Computed values

| Crystal | Space group | Case | Functional | Remark | ω_max(Γ) [cm-1] | measured |
|---|---|---|---|---|---|---|
| ZnCuP2O7 | P1 | - | r2SCAN | without LO-TO splitting | 1147 | - |
| Hg2SeTe | P3m1 | +1.5% uniaxial strain along [1-100] | r2SCAN | without LO-TO splitting | 167 | - |
| Mg3BN3 (magnesium boronitride) | P4/mmm | uniaxial strain ε = +1% along [001] | r2SCAN | without LO-TO splitting | 1768 | - |
| TiHf2S5Se | Cm | uniaxial strain ε = +3% along [100] | rVV10 | without LO-TO splitting | 324 | - |
| Pd2NbTa | P4/mmm | - | HSE06 | without LO-TO splitting | 225 | - |
| TiAgCo4 | F-43m | - | PBEsol | doubtful; without LO-TO splitting | 387 | - |
| Zn3PdCu2 | P4/mmm | - | MACE-MPA-0 (machine-learned potential) | without LO-TO splitting | 181 | - |
| TaB (tantalum monoboride) | Cmcm | +1.6% (001) biaxial strain | HSE06 | without LO-TO splitting | 636 | - |
| Cu4TiAgPt4 | Pmmm | P = 10 GPa | PBEsol | without LO-TO splitting | 290 | - |
| Ga2AuAlBa | Imm2 | - | PET-OMat-S (machine-learned potential) | without LO-TO splitting | 225 | - |
| CoCs2S2F | P-3m1 | +2.25% strain along [0001], no Poisson relaxation | r2SCAN | without LO-TO splitting | 329 | - |
| PtRh2Cu3 | P3m1 | - | PBEsol | without LO-TO splitting | 269 | - |
| InKO2 | P63/mmc | +1% (11-20) biaxial strain | HSE06 | without LO-TO splitting | 517 | - |
| K3FrBr4 | Cmmm | at the lattice parameters of FrRb3Br4 | PBEsol+D4+SOC | without LO-TO splitting | 115 | - |
| PtRh | Pm-3m | - | PET-MAD-S 1.6 (machine-learned potential) | without LO-TO splitting | 150 | - |
| Cr4MnCoSe8 | F-43m | - | r2SCAN | not the ground state; without LO-TO splitting | 292 | - |
| Ca3N2 | P-3m1 | - | HSE06 | without LO-TO splitting | 425 | - |
| GaSrB2O6 | R-3 | - | PBEsol | without LO-TO splitting | 1223 | - |
| Mo2Pd5Ir | Amm2 | +3.38% shear strain between [100] and [001] | r2SCAN | without LO-TO splitting | 231 | - |
| Al4N2PSb | Pm | - | PBEsol | without LO-TO splitting | 675 | - |
| NiV5 | P2/m | +1.5% (001) biaxial strain | MEAM (force field) | without LO-TO splitting | 301 | - |
| kesterite copper zinc tin selenide | - | P = 4.5 GPa | r2SCAN | without LO-TO splitting | 246 | Cu2ZnSnSe4 (I-4) at ambient pressure: highest zone-centre phonon = 236 cm⁻¹ (powder, Raman) |
| Pb2Pd | I4/mcm | at the lattice parameters of PdIn2 | PBEsol | without LO-TO splitting | 206 | - |
| GaAlZn4Sr2Ge2 | Amm2 | - | PET-OMAD-S (machine-learned potential) | without LO-TO splitting | 317 | - |